In experiments on F4GdLi (I41/a), the bulk modulus is 76 GPa (Birch-Murnaghan fit). Within vdW-DF2, tetragonal F4GdLi (I4_1/a, #88) is found to have a bulk modulus B0 of 76 GPa. When ClNaO3 (P213) is measured, the bulk modulus is 24.6 GPa (isothermal). cubic ClNaO3 was studied in B3LYP, where its bulk modulus B0 equals 25 GPa. Experiment gives Fe2Zr (Fd-3m) a bulk modulus of 148.2 GPa (longitudinal and transverse sound velocities). Within PBE+D3, C15 Fe2Zr (Fd-3m, #227) is found to have a bulk modulus B0 of 167 GPa. Experimentally, Al (Fm-3m) has a bulk modulus of 76 GPa (fcc). fcc Al was studied in PBE+D3, where its bulk modulus B0 equals 88 GPa. Within DFT-LDA, cubic Fe4P12Pr (Im-3, #204) is found to have a bulk modulus B0 of 182 GPa. When BaMoO4 (I41/a) is measured, the bulk modulus is 56 GPa (scheelite, high-pressure synchrotron powder X-ray diffraction). scheelite-type BaMoO4 (I4_1/a, #88) was studied in BEEF-vdW, where its bulk modulus B0 equals 51 GPa. chalcopyrite As2CdSn was studied in PBE+D3, where its bulk modulus B0 equals 53 GPa. Measurements on CaSnO3 (Pnma) find a bulk modulus of 163 GPa. CaSnO3 (Pnma) was studied in DFT (PBEsol), where its bulk modulus B0 equals 156 GPa.